Calculated properties

PET-OMat-S (machine-learned potential) predicts that Hf2ZrC3 (Immm) has an atomic volume of 12.7 Å3/atom.
DFT (PBE) predicts that the (10-10) surface of Al6SbAs5 (P31m) (6.1 Å film) has an electron affinity of 4.33 eV.
DFT (PBEsol) predicts that the (010) surface of PtSeTe (Cm) (3.9 Å film) has a mean distance to the closest neighbouring atom of 2.452 Å, an extent of the slab's atomic coordinates along the surface normal of 3.470 Å and a shortest interatomic distance d$_{min}$ of 2.386 Å.
DFT-LDA gives a neutral Ge antisite on the Mo site ($\mathrm{Ge_{Mo}}$) in MoGeSi (I4mm, No. 107) (27-atom cell, from the pure elements) an E$_{form}$ of 4.77 eV.
r2SCAN meta-GGA predicts that Mg substituting for Ti in TiSb2 (I4/mcm) (1 in 8) has a substitutional energy of 1.40 eV.
HSE06@PBE predicts that a rock-salt NaF(001) slab (Fm-3m, No. 225) (9.0 Å film) has a calculated minimum direct band gap of 7.831 eV. In experiments on bulk NaF (Fm-3m), the optical gap is 10.71 eV.
r2SCAN meta-GGA predicts that a sheet of Zn2PBr (remark: doubtful) has an electron affinity of 3.74 eV.
optB88-vdW predicts that a neutral C vacancy defect ($\mathrm{Vac_{C}}$) in Nb$_{2}$TaCN$_{2}$ (P-6m2, No. 187) (under +1.5% of biaxial strain in the (0001) plane (on the ordered crystal's own axes), 24-atom cell, from the pure elements) (remark: doubtful: it includes the strain energy of another functional's geometry) has an E$_{form}$ of 2.17 eV.
PBEsol+D3(BJ) gives GaAl$_{2}$B$_{3}$N$_{3}$As$_{3}$ (P-62m, No. 189) (remark: doubtful: the cell and its end members may not have kept one structure) a GaBNAs–AlBNAs mixing energy (P-6m2 endmembers as reference) of -4.591 meV atom⁻¹.
PET-OMAD-S (machine-learned potential) predicts that MoTa (Cmmm, No. 65) has an atomic volume of 16.4 Å3/atom.
DFT (PBE) predicts that Na$_{4}$RbCsB$_{2}$O$_{6}$ (Pmm2, No. 25) has an ε$_{s}$ of 7.8.
DFT (PBEsol) gives a ZnCdTe$_{2}$(110) slab (I-42d, No. 122) (4.5 Å film) an E$_{surf}$ of 0.26 J/m2.
HSE06@PBE predicts that a sheet of 2H-WTe2 (P63/mmc) (2 layers) has an electron affinity of 3.33 eV.
revPBE predicts that an Al$_{4}$GaP$_{3}$As$_{2}$(100) slab (Imm2, No. 44) (7.9 Å film) has an electron affinity of 4.08 eV.
MS2 gives Hf incorporated on the Zr sublattice ($\mathrm{Hf_{Zr}}$) in Co$_{2}$Zr (Fd-3m, No. 227) (25% Hf) an average DOS within approximately ±0.4 eV of the Fermi level of 1.197 states/eV per atom.
PET-OMat-S (machine-learned potential) predicts that a neutral Li-on-Te antisite in KLiTe (P4/nmm) (under +1.5% of biaxial strain in the (001) plane, 24-atom cell, from the pure elements) has an E$_{form}$ of 4.48 eV.